DFT results

r2SCAN+rVV10 gives CeRhIn5 in P4/mmm an elastic constant C33 of 138 GPa, an elastic constant C44 of 47.4 GPa and an elastic constant C66 of 41.4 GPa. Experiment gives it a C33 of 141.4 GPa (tetragonal HoCoGa5 type, single crystal, 300 K, resonant ultrasound spectroscopy), a C44 of 43.4 GPa (tetragonal HoCoGa5 type, single crystal, 300 K, resonant ultrasound spectroscopy) and a C66 of 41.8 GPa (tetragonal HoCoGa5 type, single crystal, 300 K, resonant ultrasound spectroscopy).